First-principles data

compound	symmetry	system	method	result	experiment
Li2TlPO4	I-42m	-	r²SCAN	lattice constant a 5.260 Å; lattice constant c 7.225 Å; density 5.204 g/cm³; mean distance to the nearest neighbour 1.837 Å	-
Hf1 O4 Zn2	C2/m	-	HSE06	lattice constant a 11.18 Å; lattice constant b 3.258 Å; lattice constant c 5.184 Å; density 6.858 g/cm³; mean distance to the nearest neighbour 1.950 Å; β of the conventional cell 106.9 °	-
Li4SSe	P4/mmm	-	r²SCAN	lattice constant a 4.115 Å; lattice constant c 5.844 Å; density 2.329 g/cm³; mean distance to the nearest neighbour 2.504 Å	-
H1 I1 O1 Sr1	P63mc	under an applied pressure of 6 GPa	r²SCAN	lattice constant a 4.095 Å; lattice constant c 11.00 Å; density 4.815 g/cm³; mean distance to the nearest neighbour 1.818 Å; shortest distance from O to its first shell of neighbours 0.967 Å; longest distance from O to its first shell of neighbours 0.967 Å	-
S2 Se2 Sn1 W1	R3m	-	r2SCAN+rVV10	lattice constant a 3.447 Å; lattice constant c 37.92 Å; density 6.697 g/cm³; mean distance to the nearest neighbour 2.547 Å	-
orthorhombic SnS	Pnma	biaxially strained by +3% in the (100) plane	r²SCAN	lattice constant a 11.08 Å; lattice constant b 4.073 Å; lattice constant c 4.686 Å; density 4.734 g/cm³; mean distance to the nearest neighbour 2.637 Å; shortest distance from Sn to its first shell of neighbours 2.637 Å	SnS (Pnma): a = 11.201, b = 3.988, c = 4.332 Å (powder XRD, on the paper's own axes); unstrained SnS (Pnma): density 5.08 g/cm³ (288 to 298 K)
Cl1 H2 Se1	P1	under an applied pressure of 4 GPa	rVV10	lattice constant a 3.656 Å; lattice constant b 5.648 Å; lattice constant c 6.721 Å; density 3.146 g/cm³; mean distance to the nearest neighbour 1.419 Å; shortest distance from Cl to its first shell of neighbours 1.342 Å	-
Bi2 Br1 O4 Tm1	P4/mmm	-	PBEsol	lattice constant a 3.845 Å; lattice constant c 9.103 Å; density 9.016 g/cm³; mean distance to the nearest neighbour 2.392 Å; shortest distance from O to its first shell of neighbours 2.227 Å; longest distance from O to its first shell of neighbours 2.354 Å	a = 3.853, c = 9.137 Å (diffraction)
Ca2 Sn1 Te3	P-3m1	-	HSE06	lattice constant a 4.512 Å; lattice constant c 11.12 Å; density 4.926 g/cm³; mean distance to the nearest neighbour 3.195 Å; mean distance from Te to its 6 nearest neighbours 3.197 Å	-
Cd2 Rb2 S4 Sr1	C2/m	biaxially strained by -1% in the (001) plane	r²SCAN	lattice constant a 16.08 Å; lattice constant b 4.224 Å; lattice constant c 8.027 Å; density 3.952 g/cm³; mean distance to the nearest neighbour 2.769 Å; shortest distance from Rb to its first shell of neighbours 3.450 Å	-
Al4 As4 In1 Sb1	R3m	biaxially strained by -0.5% in the (11-20) plane	HSE06	lattice constant a 4.133 Å; lattice constant c 50.62 Å; density 4.269 g/cm³; mean distance to the nearest neighbour 2.488 Å; shortest distance from Sb to its first shell of neighbours 2.590 Å; longest distance from Sb to its first shell of neighbours 2.650 Å	-
Pd1 Pt1 Te4	P-3m1	-	r²SCAN	lattice constant a 4.059 Å; lattice constant c 10.71 Å; density 8.823 g/cm³; mean distance to the nearest neighbour 2.712 Å	-
Al1 Ga1 N2	P-4m2	-	r²SCAN	lattice constant a 3.140 Å; lattice constant c 8.855 Å; density 4.744 g/cm³; mean distance to the nearest neighbour 1.913 Å; shortest distance from Ga to its first shell of neighbours 1.944 Å; longest distance from Ga to its first shell of neighbours 1.950 Å	-
Al1 O3 Y1	Imma	-1% [100] uniaxial strain	r²SCAN	lattice constant a 5.151 Å; lattice constant b 7.437 Å; lattice constant c 5.251 Å; density 5.412 g/cm³; mean distance to the nearest neighbour 1.953 Å; shortest distance from Y to its first shell of neighbours 2.230 Å	unstrained Al1 O3 Y1 (orthorhombic perovskite, Pnma): density 5.35 g/cm³
Ca2 Mg1 S3	Immm	-	r²SCAN	lattice constant a 3.899 Å; lattice constant b 5.594 Å; lattice constant c 11.72 Å; density 2.606 g/cm³; mean distance to the nearest neighbour 2.715 Å; mean distance from S to its 6 nearest neighbours 2.774 Å	-
Ag1 Ba1 P1	I41md	-	PBEsol	lattice constant a 4.431 Å; lattice constant c 15.25 Å; density 6.126 g/cm³; mean distance to the nearest neighbour 2.816 Å	-